First-principles data

According to SevenNet-0 (machine-learned potential), BaCa2PbO [P4/mmm] (+0.5% biaxial strain in the (100) plane) has a mean atomic volume of 27.8 Å³/atom. At the PET-OMat-S (machine-learned potential) level, monoclinic Ni-Fe compound NiFe [C2/m, no. 12] (+0.8% [001] uniaxial strain) shows a mean atomic volume of 11.3 Å³/atom. Experiment gives unstrained NiFe (P4/mmm) a volume of 11.49 Å³/atom (diffraction). At the PBE+U level, tetragonal Gd3Ag4Ge (gadolinium silver germanide) [I4/mcm, no. 140] shows a mean atomic volume of 23.8 Å³/atom. At the PET-MAD-S 1.6 (machine-learned potential) level, rhombohedral ZnHgSeTe [R3m, no. 160] (biaxially strained by -4.5% in the (10-10) plane) shows a mean atomic volume of 27.7 Å³/atom. At the PET-MAD-S 1.6 (machine-learned potential) level, half-Heusler YPdBi [F-43m, no. 216] shows a mean atomic volume of 24.9 Å³/atom. According to PBEsol, Si3C [P-4m2] has a mean atomic volume of 14.6 Å³/atom. According to r²SCAN, rhombohedral Mg2GeSnO6 [R3, no. 146] has a mean atomic volume of 10.5 Å³/atom. According to PBE, orthorhombic TiVCo2Si2 (titanium vanadium cobalt silicide) [Pmn21, no. 31] (biaxially strained by -1.5% in the (001) plane) has a mean atomic volume of 12.3 Å³/atom. According to r²SCAN, tetragonal GeSi3O8 [P-4, no. 81] (biaxially strained by +1.5% in the (001) plane) has a mean atomic volume of 15.4 Å³/atom. At the PET-OMat-S (machine-learned potential) level, tetragonal Cs3RbCl4 (cesium rubidium chloride) [I4/mmm, no. 139] shows a mean atomic volume of 36.1 Å³/atom. According to GFN1-xTB (tight binding), orthorhombic B4N3P [Imm2, no. 44] has a mean atomic volume of 10.1 Å³/atom. According to PBEsol, hexagonal Ti4CoAlN2 (titanium cobalt aluminum nitride) [P-6m2, no. 187] (P = 4.5 GPa) has a mean atomic volume of 11.8 Å³/atom.